Simulation summary

InGeO₃ [C2/c, monoclinic] / DFT-r2SCAN / volume: 13.8 Å³ per atom
RbCu₂ICl₂ [P2₁/m, monoclinic] / r²SCAN+rVV10 / volume: 25.7 Å³ per atom
CaPd₄In₃ [P4/mmm, tetragonal] / DFT-r2SCAN / volume: 18.3 Å³ per atom
Rb2HfSi2O7 [P21/m] / DFT-r2SCAN / volume: 14.6 Å³ per atom
CsNa2YCl6 [R3] / r²SCAN+rVV10 / volume: 28.6 Å³ per atom
Co₁₂In₄C₃ [P4/mmm, tetragonal] / DFT-r2SCAN / volume: 11.6 Å³ per atom
Ba₃EuBr₈ [I4/mmm, tetragonal] / r²SCAN+rVV10 / volume: 36.2 Å³ per atom
CrHfSe₄ [C2/m, monoclinic] / r²SCAN+rVV10 / volume: 23.2 Å³ per atom
Zr₃RuRh₂ [P4/mmm, tetragonal] / DFT-r2SCAN / volume: 17.5 Å³ per atom
Ba2Pd6SnB [R-3m] / DFT-r2SCAN / volume: 20.6 Å³ per atom
Sc₆NiBi₂ [P6̄2m, hexagonal] / DFT-r2SCAN / volume: 22.9 Å³ per atom
Li₆NpO₆ [R3̄m, rhombohedral] / r²SCAN+U / volume: 11.3 Å³ per atom
Ba₈In₂Si [C2/m, monoclinic] / DFT-r2SCAN / volume: 45.1 Å³ per atom
NiGe4 [P4/mmm] / r²SCAN+rVV10 / volume: 16.9 Å³ per atom
CaMnBr₄ [C2/m, monoclinic] / r²SCAN+U+rVV10 / volume: 29.5 Å³ per atom
Ni₆ZnAl₈ [R3̄, rhombohedral] / DFT-r2SCAN / volume: 13.5 Å³ per atom
Tb2CuGe6 [Amm2] / DFT-r2SCAN / volume: 19.4 Å³ per atom
K₂PmHoTe₄ [P2/m, monoclinic] / r²SCAN+rVV10 / volume: 35.5 Å³ per atom
Ag₂Co₃(P₂O₇)₂ [P1̄, triclinic] / r²SCAN+U / volume: 11.4 Å³ per atom [expt.: volume = 11.50 Å³/atom (diffraction)]
La₂YMg₉ [R3̄m, rhombohedral] / DFT-r2SCAN / volume: 26.7 Å³ per atom
Sr₂SnSbSe₅ [Cmc2₁, orthorhombic] / r²SCAN+rVV10 / volume: 28.3 Å³ per atom
Sn₂SiS₄ [Cm, monoclinic] / r²SCAN+rVV10 / volume: 24.4 Å³ per atom
C₃H₇NO₂ [P2₁2₁2₁, orthorhombic] / r²SCAN+rVV10 / volume: 8.0 Å³ per atom [expt.: volume = 8.10 Å³/atom (23 K, diffraction)]
Hf₂Al₃Ge₂ [C2/m, monoclinic] / DFT-r2SCAN / volume: 17.2 Å³ per atom
KPu2Br6 [P-31m] / r²SCAN+rVV10 / volume: 37.3 Å³ per atom
C13H12N4O7 [P-1] / r²SCAN+rVV10 / volume: 9.4 Å³ per atom
Li₂MgPuSe₄ [P2/m, monoclinic] / DFT-r2SCAN / volume: 22.1 Å³ per atom
Zr₆CoPd₂ [P6̄2m, hexagonal] / DFT-r2SCAN / volume: 19.6 Å³ per atom
Y₂Cu₃GaAl₄ [P4̄m2, tetragonal] / DFT-r2SCAN / volume: 17.4 Å³ per atom
RbLaSnS₄ [P2₁/m, monoclinic] / r²SCAN+rVV10 / volume: 29.0 Å³ per atom
Ba₃Ga₄Ge₂ [C2/m, monoclinic] / DFT-r2SCAN / volume: 28.1 Å³ per atom
ScZnAl [Immm, orthorhombic] / DFT-r2SCAN / volume: 17.7 Å³ per atom